Simulation summary

B3LYP run on Li₂PtO₃ (#12), +0.75% uniaxial strain along [100] finished: theoretical minimum direct band gap = 4.106 eV [experiment: unstrained Li2PtO3 (C2/m): band gap 2.3 eV (UV-visible reflectance)]
r2SCAN run on TaWMoP₃ (#8) finished: e-ph coupling constant = 0.355, mean free path of electrons at room temperature = 6.755 nm
MS-B86bl run on Pd₃In₂S₂ (#166) finished: density of states within about 0.2 eV of the Fermi energy = 0.409 states/eV per atom
r2SCAN run on In4NP2Sb (P3m1) finished: lowest zone-centre optic mode frequency (negative when imaginary) = 31.36 cm^-1